First-principles data

With r2SCAN, we obtain for Nd2O2S (neodymium oxysulfide) (P-3m1, #164) an average volume per atom of 18.7 Å3/atom. As measured, it has a volume of 18.31 Å³/atom (diffraction).

Calculations on Cu8Ni4Fe3AlS16 (P-4, #81) with r2SCAN yield a heat of formation of -0.50 eV/atom.

With r2SCAN, we obtain for LiGdGe28Te6Se24 (Pm, #6) (remark: the magnetic order is undecided) a magnetic moment of 0.12 μ_B/atom.

Calculations on Ga4Al12As15Te (I-43m, #217) with r2SCAN yield a ρ of 4.14 g/cm3, a signed distance to the hull of all other phases (positive above) of 46 meV per atom, a cohesive energy of 3.65 eV/atom and a density of states at the Fermi level of 0.18 per eV per atom.

With r2SCAN, we obtain for Tb2MgNi2 (P4/mbm) a G of 28 GPa and a modulus of elasticity of 75 GPa.

With r²SCAN+rVV10, we obtain for CsY3Te4 (0001) (R-3m, #166) a work function of 1.76 eV.

With r2SCAN, we obtain for the (0001) surface of Ba3Ni17Ga10 (P-3m1) (no spin) a specific surface energy of 0.86 J/m².

With r²SCAN+rVV10, we obtain for Cu2GaBTe4 (100) (I-4, #82) a specific surface energy of 0.78 J/m².

Calculations on sulvanite Cu3NbS4 (P-43m) with r2SCAN yield an optical dielectric constant calculated with r2SCAN of 6.29.

With r2SCAN, we obtain for Sn7Ge9O24 (R3, #146) a calculated band gap of 2.60 eV.

Calculations on Cd2As2Te (P2221, #17) with r2SCAN yield a ρ of 5.44 g/cm3, a signed distance to the hull of all other phases (positive above) of 85 meV per atom and a cohesive energy of 2.26 eV/atom.

With HSE06, we obtain for Hg10GeTcTe4S8 (P1, #1) a calculated band gap of 0.69 eV.

With r2SCAN, we obtain for ScNiCu (I4mm, #107) an average volume per atom of 14.2 Å3/atom.

With r²SCAN+U+rVV10, we obtain for Mn3H13P7O17 (P1, #1) a calculated band gap of 4.25 eV.

Calculations on BaSrSiO4 (001) (P212121, #19) with r2SCAN yield a VBM depth below vacuum of 4.47 eV.

Calculations on UO2(ClO4)2 (P-1, #2) with r²SCAN+rVV10 yield a B0 of 25 GPa.